DFT results

gamma-calcium orthogermanate, Cdᵢ defect by the study of a defect (r2SCAN, against HSE06's band edges) → defect formation energy E_f (E_F at midgap, most favorable chemical potentials) 1.94 eV, ΔE_f of the interstitial (E_F at mid-gap, μ of the pure element) 1.94 eV
cubic AgSi₂₆C₂₇ (F4̄3m, no. 216) by DFT (r2SCAN) → cell volume per atom 10 Å³/atom
rhombohedral lithium neodymium telluride (Li₃NdTe₃) (R3̄, no. 148) by r2SCAN+rVV10 → modulus of rigidity 18 GPa, Young's modulus E 45 GPa
rock-salt KCl (Fm-3m), (100) surface by HSE06, as a correction to r2SCAN+rVV10 → ionization energy (HSE06) 7.19 eV, HSE06 electron affinity 0.58 eV [experiment: KCl (Fm-3m): ionisation energy = 8.6 eV (slow-electron absorption), electron affinity = 0.38 eV (single crystal, additively coloured crystal with K colloids, 300-450 C, assuming metal work function 2.2 eV, electronic conductivity temperature dependence)]
Zr2NbC3 (Pnma), (203) surface by DFT (r2SCAN) → surface energy σ 1.6 J m⁻²
orthorhombic strontium praseodymium copper selenide (SrPrCuSe₃) (Pnma, no. 62), (101) surface plane by r2SCAN+rVV10 → surface energy σ 0.7 J m⁻²
trigonal CdSb₂O₆ (P3̄1m, no. 162) by hybrid DFT (HSE06) → calculated E_gap 3.6 eV [experiment: band gap = 3.48 eV (powder, diffuse reflectance)]
orthorhombic perovskite strontium stannate (Pnma, no. 62) by DFT (r2SCAN) → cell volume per atom 13 Å³/atom [experiment: volume = 13.13 Å³/atom (diffraction)]
RbClF (P4/mmm) by DD-RSH-CAM → calculated band gap energy E_g from DD-RSH-CAM 6.46 eV
CsCl-type barium sulfide by r2SCAN+rVV10 → cell volume per atom 28 Å³/atom [experiment: BaS (Fm-3m): volume = 32.58 Å³/atom (diffraction)]
tetragonal zinc zirconium nitride (ZnZrN₂) (I4₁/amd, no. 141) by hybrid DFT (HSE06) → calculated direct band gap 2.55 eV, bandgap calculated with spin–orbit coupling (SOC) 1.79 eV
monoclinic Cu₂CdGeTe₂Se₂ (C2, no. 5), Clᵢ defect by the study of a defect (r2SCAN+rVV10, against HSE06's band edges) → defect formation energy E_f (E_F at midgap, most favorable chemical potentials) 2.47 eV, ΔE_f of the interstitial (E_F at mid-gap, μ of the pure element) 0.82 eV